Calculated properties

Formula & Space group & Case & Functional & Remark & Theoretical E$_{gap}$ [eV] & measured \\
\hline
chalcopyrite BeSnAs$_2$ & - & start: r²SCAN & GW (G0W0@r2SCAN) & - & 1.51 & - \\
HgCdTeS & Pmc2$_1$, No. 26 & - & G0W0 with spin-orbit coupling & - & 0.57 & - \\
K$_2$MgZnF$_6$ & Fm$\bar{3}$m, No. 225 & - & HSE06 & - & 8.27 & - \\
Al$_2$TeSe$_4$ & I4/m, No. 87 & - & evGW0 & - & 2.68 & - \\
titanium(IV) oxide-II & - & - & r²SCAN & - & 3.04 & TiO2 (Pbcn): band gap = 3.18 eV (powder, nanostructure, valence-loss EELS and UV-VIS diffuse reflectance) \\
wurtzite cadmium(II) selenide & P6$_3$mc, No. 186 & - & HSE06+D3 & - & 1.64 & band gap = 1.7 eV (bulk) \\
Zn8WP8Se7S16 & Cm & - & r2SCAN+D4 & - & 0.82 & - \\
Ti$_{15}$OsSi$_{16}$ & Cm, No. 8 & - & r²SCAN & - & 0.00 & - \\
Hg$_8$Bi & P$\bar{1}$, No. 2 & - & r²SCAN & - & 0.00 & - \\
LiLaBi$_2$ & P4/nmm, No. 129 & - & HSE06 & - & 0.00 & - \\
Ca$_2$BeN$_2$ & C2/m, No. 12 & - & HSE06 & - & 2.28 & - \\
CuHg$_2$AlSe$_4$ & I$\bar{4}$, No. 82 & - & HSE06 & - & 0.86 & - \\
PtBrCl & R$\bar{3}$m, No. 166 & - & HSE06 & - & 2.76 & - \\
neodymium palladium arsenide NdPd4As2 & P4_2/mnm, tetragonal & - & r²SCAN & 4f levels left out & 0.00 & - \\
Cu2CdGeS4 & Pc & - & r²SCAN & - & 0.79 & Cu2CdGeS4 (orthorhombic wurtzite-like, Pmn21): band gap = 2.05 eV (quoted from earlier experiment) \\
Ag$_2$HgSiTe$_4$ & I$\bar{4}$, No. 82 & - & HSE06 & - & 1.17 & - \\